First-principles data

## Bi3Te4 [R-3m]
DFT (LDA) results
calculated band gap: 0.00 eV

## AgSTl [Pnma]
hybrid DFT (HSE06) results
calculated least direct gap: 1.43 eV

## La2O4Zn [Pnma]
DFT (r2SCAN) results
depth of the self-trapped hole's level: 1.39 eV
hole self-trapping energy: 0.57 eV

## perovskite BiO3Sr
a symmetry test for polarity (on r²SCAN's structure) results
ideal switching field: 0 MV/cm

## orthorhombic strontium bismuth tantalum oxide [Cmc2_1], (1 1 0) facet
r²SCAN+rVV10 results
semilocal ionisation energy: 6.82 eV
semilocal electron affinity: 3.88 eV
measured: SrBi2Ta2O9 (Cmc21): electron affinity 3.4 eV (film, XPS)

## Ga3PdZr3 [C2/m]
DFT (r2SCAN) results
bulk modulus: 131 GPa

## CuO [P42/mmc]
DFT (r2SCAN) results
bulk modulus: 167 GPa

## zirconium monotelluride (ZrTe) [P-6m2]
DFT (PBEsol) results
volume: 23.3 Å³ per atom
measured: volume 23.63 Å³/atom (diffraction)

## luzonite Ga0.75Al0.25As
DD-RSH-CAM with spin-orbit coupling results
calculated band gap: 1.69 eV
measured: Ga0.75Al0.25As (alloy, F-43m): band gap 1.81 eV (film, 300 K, direct, reflectivity)

## AlIrU [P-62m]
r²SCAN+rVV10 results
formation energy: -0.75 eV per atom

## MgNiSi2 [P2_1/m]
DFT (r2SCAN) results
energy of the cheapest swap of two unlike atoms: 1.23 eV

## Tl2PbZrS4 [C2/c]
G₀W₀@r²SCAN (with r²SCAN's spin-orbit coupling added) results
calculated least direct gap by G0W0 with spin-orbit coupling: 2.42 eV
calculated excess of the least direct gap over the band gap by G0W0 with spin-orbit coupling: 0.89 eV

## Ag2TaNbO6 [P4/mmm]
hybrid DFT (HSE06) results
formation energy: -2.00 eV per atom

## orthorhombic perovskite NbO3Sr, neutral oxygen monovacancy (VO), O-rich
DFT (r2SCAN) results
formation energy: 6.56 eV

## ν-DyBO3 [P-1], interstitial H
derived from HSE06, and from the study of a defect (r²SCAN, against HSE06's band edges) results
remark: 4f levels left out
formation energy of H⁺ at hydrogen's donor level: 1.61 eV

## Ga3N3OZn [Pmn2_1]
hybrid DFT (HSE06) results
calculated band gap: 2.78 eV

## ordered LiSn0.5Si0.5S2 [I-42m]
hybrid DFT (HSE06) results
formation energy: -0.96 eV per atom

## gallium germanium telluride (GaGeTe) [R-3m]
r²SCAN+rVV10 results
shear modulus: 23 GPa
Young's modulus: 56 GPa

## Zr4Ni3Ir [Pmm2]
DFT (LDA) results
bulk modulus: 171 GPa

## Ba3O9Sb2Sr [P-1], (1 0 2) facet
DFT (r2SCAN) results
surface energy: 1.03 J/m²

## CoFe6Si [R-3m], (01-12) facet
DFT (r2SCAN) results
surface energy: 2.56 J/m²

## InI [Cmcm]
hybrid DFT (HSE06) results
calculated band gap: 1.41 eV

## BeCd3Se4 [I-42m]
G0W0 with spin-orbit coupling results
calculated band gap: 2.23 eV

## KTl(CN)4 [I41/a]
DD-r²SCANH with spin-orbit coupling results
calculated band gap: 9.59 eV

## Au4Pd4Zr [I4/mmm], (1 1 0) facet
DFT (r2SCAN) results
remark: on (110), with the saddle 0.19 eV below the gas
barrier to splitting gaseous H2S in r2SCAN: 0.00 eV

## scheelite-type rubidium perrhenate, neutral oxygen monovacancy (VO), O-rich
r²SCAN+rVV10 results
formation energy: 4.22 eV

## calcite-type InBO3 [R-3c]
r²SCAN+rVV10 results
volume: 10.4 Å³ per atom
measured: volume 10.36 Å³/atom (296 K, diffraction)

## C2TaU [R-3m]
DFT (PBEsol) results
density: 14.76 g/cm³
energy above competing phases: -70 meV/atom
states at Fermi level: 0.88 per eV per atom

## Ag2CdGeS4 [Pna2_1], (1 0 0) facet
DFT (r2SCAN) results
ionization energy: 5.94 eV

## ordered MgTe0.25Se0.75 [R3m], (10-116) facet
DFT (r2SCAN) results
semilocal electron affinity: 3.34 eV
semilocal ionisation energy: 5.56 eV

## La3MgN [Pm-3m], (111) surface
r²SCAN+rVV10 results
work function: 3.20 eV

## geikielite (MgTiO3) [R-3]
the study of doping limits (r²SCAN, against HSE06's band edges) results
n-type doping limit below the conduction-band bottom: 0.32 eV
p-type doping limit above the valence-band top: 2.07 eV